At the DFT (PBEsol) level, monoclinic Sn3Ge2SiN8 (#6) (+2% biaxial strain parallel to (001)) shows a volume per atom of 14.3 Å³ per atom.
According to DFT (PBEsol), cubic Zn3P2 (#224) (at a pressure of 1.5 GPa) has a volume per atom of 17.4 Å³ per atom. Measurements on Zn3P2 (P42/nmc) at ambient pressure find a volume of 18.59 Å³/atom (diffraction).
At the SevenNet-l3i5+D3(BJ) (machine-learned potential) level, monoclinic GeSi3O8 (#5) ([010] axis strained uniaxially by -2.4%) shows a volume per atom of 13.8 Å³ per atom.
At the DFT (LDA) level, monoclinic Mg5ZnO6 (#12) shows a volume per atom of 9.2 Å³ per atom.
At the DFT (r2SCAN) level, hexagonal Ca3HfCAs2 (#187) shows a volume per atom of 24.1 Å³ per atom.
At the PET-MAD-S 1.6+D3(BJ) (machine-learned potential) level, orthorhombic SbTaF8 (#65) shows a volume per atom of 13.5 Å³ per atom.
According to PET-OMAD-S (machine-learned potential), monoclinic In2PAs (#6) (44% unlike-species pairs, Pm ordering) has a volume per atom of 26.8 Å³ per atom.
At the SevenNet-0 (machine-learned potential) level, dolomite-type BaB2TiO6 (R-3) shows a volume per atom of 12.5 Å³ per atom. As measured, it has a volume of 11.92 Å³/atom (diffraction).